Calculated properties

1. Sn3MgO4 (Amm2): DFT (r2SCAN) electron band mass 0.32 m_0
2. ScNi<sub>2</sub>TaO<sub>6</sub> (#146): CAM-B3LYP theoretical minimum direct energy gap 7.989 eV, G<sub>VRH</sub> 91.08 GPa, E<sub>VRH</sub> 236.8 GPa, C<sub>11</sub> 323.1 GPa, C<sub>12</sub> 145.1 GPa, C<sub>13</sub> 134.6 GPa
3. Sr<sub>2</sub>MgO<sub>2</sub>I<sub>2</sub> (#12), under biaxial strain of -1% in the (001) plane: DFT (r2SCAN) strain-induced change in total energy 1.574 meV atom⁻¹, mean biaxial stress (tension positive) -0.965 GPa
4. HoSb2O4Cl (P4/mmm): hybrid DFT (HSE06) theoretical band-gap energy 1.7 eV
5. YCdAsO (#129): DFT (PBEsol) incompressibility 77 GPa
6. GaAl<sub>4</sub>N<sub>2</sub>P<sub>3</sub> (#119): PET-OMAD-S (machine-learned potential) incompressibility 112 GPa
7. chalcopyrite silver aluminum disulfide (#122), under +3% shear between [110] and [001]: DFT (r2SCAN) electron band mass 0.24 m_0
8. TlCu<sub>2</sub>InCl<sub>6</sub> (#148), -2.25% strain applied along the [11-20] axis: hybrid DFT (HSE06) theoretical minimum direct energy gap 2.884 eV, strain-induced change in total energy 0.805 meV atom⁻¹, applied uniaxial stress (σ > 0 for tension) -0.372 GPa
9. LaCoSb<sub>2</sub> (#129): mBEEF (remark: doubtful: it includes the strain energy of another functional's geometry) formation enthalpy -0.8 eV atom⁻¹
10. Hg<sub>3</sub>Be<sub>2</sub>Se<sub>3</sub>Te<sub>2</sub> (#160), at 4 GPa: MS-PBEl average DOS within approximately ±0.2 eV of the Fermi level 0.366 states/eV per atom
11. Co<sub>4</sub>CuAg (#123): PBEsol+DMFT long-time d-shell moment in the paramagnet (maximum over sites) 1.153 Bohr magnetons, largest instantaneous d-shell moment m<sub>inst</sub> 1.720 Bohr magnetons, quasiparticle mass renormalisation 3.242
12. PtCo<sub>3</sub>Al (#44), at the lattice parameters of PtCu<sub>3</sub>Al: DFT (PBEsol) average DOS within approximately ±0.2 eV of the Fermi level 0.934 states/eV per atom, spin polarization near the Fermi level -59.74 %, G<sub>VRH</sub> 70.97 GPa, E<sub>VRH</sub> 186.0 GPa, max. atomic spin moment m<sub>s</sub> 1.751 Bohr magnetons, Poisson's ratio (Hill) 0.310
13. TaCo<sub>2</sub>Al (#225), +1% biaxial (001) strain at constant perpendicular cell length: DFT (r2SCAN) magnetization M 0.5 μB/atom; vs experiment: unstrained TaCo2Al (Fm-3m): saturation moment per atom 0.375 μB
14. Cs<sub>2</sub>NaLi<sub>2</sub>Br<sub>5</sub> (#1), +1.5% strain applied along the [100] axis: evGW0@r²SCAN (remark: doubtful: the cell's symmetry or starting geometry may have kept it from a lower structure) theoretical minimum direct energy gap 7.051 eV
15. Au<sub>5</sub>Co (#65), without spin polarization: DFT (PBEsol) (remark: doubtful) lattice parameter a 4.072 Å
16. CoNi<sub>2</sub> (#63): DFT (r2SCAN) (remark: without LO-TO splitting) top zone-centre optical mode 284 1/cm
17. Ti4AlN3 (P63/mmc), +5.4% shear strain between [1-100] and [11-20]: DFT (r2SCAN) strain-induced change in total energy 15.93 meV atom⁻¹, shear stress σ<sub>s</sub> 8.598 GPa
18. MnCo<sub>3</sub> (#194): PET-OMat-S (machine-learned potential) (remark: doubtful: it relaxed to a cell whose proportions differ from the given one's by over 8%) formation enthalpy 0.0 eV atom⁻¹
19. InTe<sub>2</sub> (#164), under biaxial strain of -0.5% in the (10-10) plane: hybrid DFT (HSE06) theoretical band-gap energy 0.0 eV
20. C<sub>10</sub>H<sub>10</sub>Cl<sub>4</sub>N<sub>2</sub>Pt (#12): rVV10 (remark: doubtful) hole conductivity effective mass (directional harmonic mean) 4.558 m_0
21. Cr<sub>2</sub>NiGe (#123): DFT (r2SCAN) formation enthalpy 0.1 eV atom⁻¹
22. SrCuNiP2 (F222), F222 order: optB88-vdW average DOS within approximately ±0.4 eV of the Fermi level 0.338 states/eV per atom
23. Re<sub>3</sub>Pt<sub>12</sub>Cu (#123), under +3% shear between [001] and [100]: DFT (r2SCAN) average DOS within approximately ±0.4 eV of the Fermi level 1.103 states/eV per atom, strain-induced change in total energy 5.259 meV atom⁻¹, shear stress σ<sub>s</sub> 3.786 GPa
24. BST 50/50 (#8): MACE-MPA-0 (machine-learned potential) formation enthalpy -3.3 eV atom⁻¹
25. KYbBr3 (Pm-3m): DD-PBE0 (remark: 4f levels left out) theoretical band-gap energy 6.5 eV
26. SnGe<sub>3</sub>SSe<sub>3</sub> (#8): DFT (PBEsol) formation enthalpy -0.3 eV atom⁻¹
27. CaZnSeTe (#160): AM05 (remark: doubtful) hole conductivity effective mass (directional harmonic mean) 1.029 m_0
28. Y<sub>2</sub>Sc<sub>2</sub>BiSe<sub>3</sub> (#65): DFT (r2SCAN) volume 24 Å^3/atom
29. alpha-O (C2/m): r²SCAN+D3(BJ) magnetization M 1.0 μB/atom
30. NiIn2SnO6 (R3): DFT (r2SCAN) electron band mass 0.23 m_0
31. HfZrMoTiO<sub>8</sub> (#16), +1.6% strain applied along the [010] axis: MACE-MPA-0+D3(BJ) (machine-learned potential) volume 11 Å^3/atom
32. SbCr2AlO6 (R3): DFT (PBEsol) volume 10 Å^3/atom